CsGdCdTe3 (No. 63); r²SCAN+rVV10; free path beyond which half of the heat is carried at 300 K by the Boltzmann equation in r2SCAN: 15.4 nm; share of the heat-carrying phonons' scattering that is by four-phonon collisions at 300 K by the Boltzmann equation in r2SCAN: 13.2 %
Cu2CdSiTeSe3 (Cm); r²SCAN, of the electrons alone, at long wavelengths; birefringence: 0.090; refractive index: 3.019
Ag2MgGeS4(101) surface (No. 82); r²SCAN; surface energy: 0.46 J/m²
BaTi2O5 (No. 5); r²SCAN, at 300 K with vibrations; volume at 300 K with vibrations by r2SCAN: 12.92 Å³ per atom [experimental value: volume = 12.70 Å³/atom (293 K, diffraction)]
Zn2GeSe4 (I-42m); the Wannier-Mott model (on r²SCAN's masses and permittivity) (remark: by the Wannier-Mott model); calculated binding energy of the exciton that the optical gap counts: 0.05 eV
Sc6Ni2Pd (No. 71); r²SCAN; energy of formation: -0.43 eV per atom
SrY8Co4 (No. 87); r²SCAN; net moment: 0.00 μB per atom
Hg4Se3S (P3221); r²SCAN; density: 8.13 g/cm³; energy above competing phases: 4 meV/atom; cohesive energy: 1.80 eV/atom
HfTcB2 (No. 62); r²SCAN with the coupling to phonons; Sommerfeld coefficient γ in r2SCAN: 4.95 mJ/(mol K²)
Mg2Ga2Te2Se3 (P-3m1), carriers: holes; a model fitted to full electron-phonon transport (PBEsol, on bands fitted to HSE06's, with spin-orbit coupling); best power factor with holes, as a mean over directions, by a model fitted to full matrix elements: 2.5 μW/(cm K²)
TiNi3Al2 (No. 164); r²SCAN with the coupling to phonons; Sommerfeld coefficient γ in r2SCAN, with any correction for spin-orbit coupling: 10.81 mJ/(mol K²)
MnBe3 (No. 123); r²SCAN; density: 3.92 g/cm³; energy above competing phases: 73 meV/atom; cohesive energy: 3.77 eV/atom; states at Fermi level: 0.33 per eV per atom
Mg3SeS2 (No. 15); r²SCANh; calculated band gap: 3.62 eV
TaSBr (No. 216); r²SCAN; density: 7.16 g/cm³; energy above competing phases: 32 meV/atom; cohesive energy: 5.21 eV/atom
Zr10In3Bi3 (No. 189); the bands' velocities (r²SCAN, with PBEsol's spin-orbit correction); plasma energy in r2SCAN: 2.24 eV
Ta3AlC (Cmcm); r²SCAN+rVV10; plasma frequency along a: 4.12 eV; plasma frequency along b: 2.37 eV; plasma frequency along c: 4.11 eV; highest plasma frequency of any direction: 4.12 eV
Sm2AlGe6 (No. 12); r²SCAN; resistivity at 300 K: 42.1 μΩ cm
YCu2ScTe4 (No. 156); r²SCAN+rVV10; shear modulus: 26 GPa; Young's modulus: 69 GPa
Y2ScN3 (No. 12); HSE; calculated band gap: 1.02 eV
NbFe2B4 (No. 71); Meep, on r²SCAN; contrast of the mask's dense lines: 96.5 %; mask's difference in best focus between two pitches: 5.0 nm
Al2GeSe (No. 122); r²SCAN; lattice thermal conductivity in its best direction at 300 K by the Boltzmann equation in r2SCAN: 22.91 W/(m K)
YAlCO (P63mc); PBEsol, with HSE06's band energies; acoustic phonons' share of the holes' resistance, to the nearest 5%: 20 %; momentum relaxation time of holes: 23 fs; hole mobility along c, where the crystal is tetragonal, trigonal or hexagonal: 13 cm²/(V s); hole mobility from full matrix elements, along the best axis: 55 cm²/(V s); size of the Seebeck coefficient with 10¹⁸ holes per cm³, by that model: 510 μV/K; holes' density-of-states mass on HSE06's bands: 1.50 mₑ
Fe2P-type Mn2P (No. 189); r²SCAN; volume: 12.4 Å³ per atom [experimental value: volume = 12.26 Å³/atom (diffraction)]
Ag4Mn3O8 (No. 155); r²SCAN; density: 6.86 g/cm³; energy above competing phases: -29 meV/atom; cohesive energy: 4.22 eV/atom